monoclinic ZnSn2O2Cl2 (space group C2/m, #12) / vdW-DF3-opt1 / computed energy band gap: 2.11 eV
orthorhombic MoWTa2C4 (space group Pmm2, #25), constrained to the Ta2WMoN4 lattice / PBEsol / computed energy band gap: 0.00 eV
Sr3Ga4 (space group Immm) / optB88-vdW / computed energy band gap: 0.00 eV
PbO (space group Pmn21) / DD-r2SCANH / computed energy band gap: 2.80 eV [measured: PbO (tetragonal, P4/nmm): band gap = 1.9 eV (indirect)]
rhombohedral ZnCdSe2 (space group R3m, #160), (0001) plane strained biaxially by -2% / HSE06 / computed energy band gap: 1.66 eV [measured: unstrained ZnCdSe2 (alloy, F-43m): band gap = 2.1 eV (experimental value quoted from Adachi's 2009 compilation)]
tetragonal ScY2MgN (space group P4/mmm, #123) / HSE12s / computed energy band gap: 0.00 eV
ilmenite-type zinc tin trioxide, (0001) plane strained biaxially by -1.5% / r2SCAN / computed energy band gap: 2.34 eV [measured: unstrained ZnSnO3 (R-3): optical gap = 3.7 eV (at an unstated temperature, by optical absorption)]
hexagonal In2Ni4YLa (space group P-6m2, #187) / LDA / computed energy band gap: 0.00 eV
AsGaO2S (space group P4mm) / SCAN / computed energy band gap: 1.21 eV
Ca2Zn2SiGe (space group C2/m) / HSEsol / computed energy band gap: 0.00 eV
Al4As3Sb (space group Pmm2) / DSH / computed energy band gap: 1.53 eV
cubic AgCuYCa (space group F-43m, #216) / HSE06 / computed energy band gap: 0.00 eV
tetragonal Cd4BeTe5 (space group I-4, #82) / HSE06 / computed energy band gap: 1.92 eV
tetragonal CuNa2AsS4 (space group I-42m, #121) / PBEsol+U / computed energy band gap: 1.05 eV
Ti3Se2 (space group I4/mmm) / HISS / computed energy band gap: 0.00 eV
tetragonal BeLiAs (space group P4/nmm, #129), (100) plane strained biaxially by -3% / HSE06@PBE / computed energy band gap: 1.34 eV